DFT results

Compound & Space group & Case & Theory & Remark & Result & lab value \\
\hline
BaRa$_{2}$Sc$_{3}$Si$_{3}$H$_{3}$ & R3, no. 146 & - & HSE06 hybrid DFT & - & theoretical VBM–CBM gap 1.4 eV & - \\
MoAg & R-3m, no. 166 & - & mBEEF & - & V/N 16 A^3/atom & - \\
SiSe$_{2}$ & C222$_{1}$, no. 20 & - & v2-sregTM & - & average electron effective mass 1.00 mₑ & - \\
Ba$_{2}$C$_{2}$Br & C2/c, no. 15 & - & SevenNet-0 (machine-learned potential) & doubtful: it relaxed to a cell whose proportions differ from the given one's by over 8% & V/N 30 A^3/atom & - \\
MgHF & Ima2, no. 46 & - & PET-MAD-S 1.6 (machine-learned potential) & - & energy difference ΔE with respect to the Pmn21 ordered configuration -0.830 meV/atom & - \\
WC & Fm-3m, no. 225 & - & SCAN & - & V/N 10 A^3/atom & WC (P-6m2): volume 10.38 Å³/atom (300 K, diffraction) \\
TaTiWMo5 & I4mm & - & optPBE-vdW & - & heat of formation -0.1 eV atom⁻¹ & - \\
FeCoPd$_{4}$Ni$_{5}$ & Cm, no. 8 & (001) in-plane biaxial strain of -1.5% & r2SCAN meta-GGA & - & theoretical VBM–CBM gap 0.0 eV & - \\